Computed values

| compound | symmetry | system | method | remark | result | experiment |
|---|---|---|---|---|---|---|
| orthorhombic germanium | Cmcm, orthorhombic | - | PET-OMAD-S (machine-learned potential) | without LO-TO splitting | top zone-centre optical mode 289 cm-1 | Ge (diamond type, Fd-3m): highest zone-centre phonon 301 cm⁻¹ (Raman scattering) |
| 1T-HfSe2 | P-3m1 | +0.5% biaxial strain in the (0001) plane | PET-OMat-S+D3(BJ) (machine-learned potential) | - | elastic strain energy 0.587 meV per atom; half-trace of the in-plane stress tensor (compression negative) 0.741 GPa | - |
| tetragonal Sn4C3Ge | P-4m2, tetragonal | - | r2SCAN | without LO-TO splitting | top zone-centre optical mode 574 cm-1 | - |
| ZrMnAuIn | P4mm | - | PET-OMat-S (machine-learned potential) | - | arithmetic mean of the Voigt and Reuss shear moduli 19.34 GPa; Young's modulus E in the Hill approximation 54.39 GPa; elastic stiffness constant C11 105.3 GPa; elastic stiffness constant C12 99.94 GPa; elastic stiffness constant C13 83.15 GPa; elastic stiffness constant C33 128.9 GPa | - |
| trigonal Zn2AsBr | P3m1, trigonal | (11-20) biaxial strain, ε = -3% | LDA | - | out-of-plane strain ε⊥ for the (11-20) orientation 2.683 % | - |
| trigonal WHf2SiO8 | P3m1, trigonal | at 2 GPa | PBEsol | - | cell volume per atom 25.0 Å³/atom | - |
| NiTi2 | Fm-3m | - | PBEsol | - | density of electronic states g(E) within roughly 0.2 eV on either side of the Fermi level 1.795 states/eV per atom; ⟨vF⟩ 2.177 10⁵ m/s; arithmetic mean of the Voigt and Reuss shear moduli 10.80 GPa; Young's modulus E in the Hill approximation 31.51 GPa; elastic stiffness constant C11 165.2 GPa; elastic stiffness constant C12 111.1 GPa | - |
| orthorhombic CuBiSeCl2 | Cmcm, orthorhombic | (001) biaxial strain, ε = +1.6% | r2SCAN+D3(BJ) | - | longest Cl–X distance (X = first-shell neighbor) 2.895 Å; out-of-plane strain ε⊥ for the (001) orientation -0.983 % | - |
| SbTaS4 | P3m1 | - | PBE+D3(BJ) | - | ΔEf -0.63 eV/atom | - |
| Li4H4SeSO10 | P1 | +1% uniaxial strain along [100] | PET-MAD-S 1.6 (machine-learned potential) | - | cell volume per atom 10.7 Å³/atom | - |
| rutile nickel difluoride | - | (001) biaxial strain, ε = +1.2% | LAK | - | highest spin moment of any atom 1.758 Bohr magnetons | unstrained NiF2 (rutile, P42/mnm): ordered moment 1.99 μB (powder, for Ni, neutron diffraction) |
| monoclinic La4PO4Cl | C2/m, monoclinic | - | PBE | - | ΔEf -2.96 eV/atom | - |
| monoclinic WTa7 | P2/m, monoclinic | - | PBE | - | density of electronic states g(E) within roughly 0.2 eV on either side of the Fermi level 1.140 states/eV per atom | - |
| orthorhombic SrPbZr2O6 | Pmm2, orthorhombic | - | PBEsol | - | cell volume per atom 14.3 Å³/atom | - |
| InGaO3 | Cm | +3% biaxial strain in the (100) plane | PET-OMAD-S (machine-learned potential) | - | elastic strain energy 12.69 meV per atom; half-trace of the in-plane stress tensor (compression negative) 4.989 GPa | - |
| Ni | Fm-3m | started as Fmmm | LDA | - | cell volume per atom 10.1 Å³/atom | volume 10.94 Å³/atom (diffraction) |
| InGa3Se3S | P3m1 | - | r2SCAN+D3(BJ) | - | me* 0.18 m0 | - |
| monoclinic Ga2Al2Sb3As | Pm, monoclinic | - | PBE+D3 | doubtful: it includes the strain energy of another functional's geometry | energy relative to the Fmm2 ordering -0.792 meV per atom | - |
| triclinic Li2NiW2O8 | P-1, triclinic | (010) biaxial strain, ε = +2% | LDA+U | - | highest spin moment of any atom 1.738 Bohr magnetons | Li2NiW2O8 (P-1): ordered moment 1.8 μB (for Ni, at 1.5 K, by neutron diffraction, on a powder) |
| hexagonal NbWS4 | P-6m2, hexagonal | - | PBE+D3(BJ) | - | cell volume per atom 18.0 Å³/atom | - |
| rhombohedral In2GaAlO6 | R3, rhombohedral | - | r2SCAN | - | calculated bandgap energy 2.87 eV | - |
| trigonal HfTa5C6 | P-3m1, trigonal | - | r2SCAN | - | ΔEf -0.81 eV/atom | - |
| orthorhombic Ag3Cd | Pnnm, orthorhombic | (100) biaxial strain, ε = +1% | PBEsol | - | cell volume per atom 17.5 Å³/atom | - |
| orthorhombic Ga2B2N3P | Pmm2, orthorhombic | at 4 GPa | PBE+D3(BJ) | - | density of electronic states g(E) within roughly 0.2 eV on either side of the Fermi level 0.185 states/eV per atom | - |